Simulation summary

formula, symmetry, system, functional, remark, result, experiment
intermetallic RbKZnSn, "P2_1/m, monoclinic", (001) in-plane biaxial strain of +2.4%, CHGNet 0.3.0+D3(BJ) (machine-learned potential), doubtful: it relaxed to a cell whose proportions differ from the given one's by over 8%, volume 35.5 Å³ per atom, -
AlBN2, "P-4m2, tetragonal", under 5 GPa pressure, GGA-PBEsol, -, frequency of the lowest Γ-point optical mode (negative values denote imaginary frequencies) 228.0 cm^-1; orientation-averaged phonon thermal conductivity at 300 K 146.5 W m⁻¹ K⁻¹; κph(300 K) perpendicular to the c axis 169.6 W m⁻¹ K⁻¹; lattice contribution to the c-axis thermal conductivity at 300 K 100.2 W m⁻¹ K⁻¹; isotropic average of the lattice thermal conductivity tensor at 300 K in the absence of isotopic disorder 150.3 W m⁻¹ K⁻¹, -
V2PtC, R3m, -, HSE, -, C13 184.0 GPa; C33 502.6 GPa; C44 119.0 GPa; ν_VRH 0.297; longitudinal sound speed in the polycrystalline material 6.330 km s⁻¹; aggregate shear-wave velocity VS 3.404 km s⁻¹, -
zinc cadmium indium sulfide Zn2Cd3In2S8, "F222, orthorhombic", -, HSE, -, calculated energy band gap 2.23 eV, -
yttrium scandium indium nitride Y3Sc2In2N7, "R-3m, rhombohedral", -, HSE, -, calculated energy band gap 1.73 eV, -
Ti2Se, P63/mmc, -, GGA-PBEsol, without LO-TO splitting, maximum zone-center phonon frequency (no LO-TO splitting) 330 cm^-1, -
gamma-MgAgSb, -, -, r2SCAN-L, -, calculated energy band gap 0.00 eV, MgAgSb (I-4c2): band gap = 0.16 eV (estimate from experiment)
spinel Mg2GeO4, -, +3% uniaxial strain parallel to [001], PET-OMAD-S (machine-learned potential), -, frequency of the lowest Γ-point optical mode (negative values denote imaginary frequencies) 178.0 cm^-1, -
Na2BrI, "R-3m, rhombohedral", -, optB88-vdW, without LO-TO splitting, maximum zone-center phonon frequency (no LO-TO splitting) 192 cm^-1, -
intermetallic TiAgCu4, "F-43m, cubic", -, GGA-PBEsol, -, volume 12.9 Å³ per atom, -
cesium thallium gallium chloride Cs2TlGaCl6, "Fm-3m, cubic", -, DSH, -, calculated energy band gap 4.60 eV, -
intermetallic SrCa3Rh, "Pm-3m, cubic", -, HSE, -, "near-Fermi-level density of states (DOS, window half-width ≈ 0.2 eV) 0.818 states/eV per atom", -
CsSn2F5, I4/mmm, on the lattice of CsPb2F5, HISS, -, calculated Eg (direct) 4.334 eV, -
CaGa2TiO6, R3, -, MACE-MPA-0 (machine-learned potential), -, bulk modulus K 154 GPa, -
In2S3, R-3, -, r²SCAN, doubtful, "average electronic part of the relative permittivity 7.317; n_avg (long-wavelength limit, mean over directions) 2.705", "In2S3 (I41/amd): electronic permittivity = 6.5; In2S3 (γ, P-3m1): refractive index = 3.06 (300 K, As-doped)"
intermetallic RuPb2, "I4/mcm, tetragonal", under 1.5 GPa pressure, GGA-PBEsol, -, frequency of the lowest Γ-point optical mode (negative values denote imaginary frequencies) 51.57 cm^-1, -
Ba3OTe2, "P-3m1, trigonal", -, GGA-PBEsol, without LO-TO splitting, maximum zone-center phonon frequency (no LO-TO splitting) 235 cm^-1, -
Zr3TaC2N2, R-3m, -, r²SCAN, -, "near-Fermi-level density of states (DOS, window half-width ≈ 0.2 eV) 0.295 states/eV per atom", -
vanadium telluride VTe2, "P-6m2, hexagonal", (0001) in-plane biaxial strain of -1%, r2SCAN+rVV10, -, largest atomic spin magnetic moment 1.239 μB; E(ε) − E(0) 2.176 meV per atom; mean in-plane stress σ∥ (positive = tensile) -1.314 GPa, -
Zn4SeS3Br4, "P1, triclinic", -, GGA-PBEsol, -, formation energy -0.66 eV/atom, -
intermetallic HfNi5, "Cmmm, orthorhombic", -, HSE, -, volume 11.9 Å³ per atom, -
InGa5As5Sb, "P3m1, trigonal", -, r²SCAN, -, volume 24.7 Å³ per atom, -
strontium nickel copper silicide SrNiCuSi, "P-6m2, hexagonal", -, GGA-PBEsol, -, formation energy -0.41 eV/atom, -
SnB2TiS6, R-3, -, r²SCAN, without LO-TO splitting, maximum zone-center phonon frequency (no LO-TO splitting) 812 cm^-1, -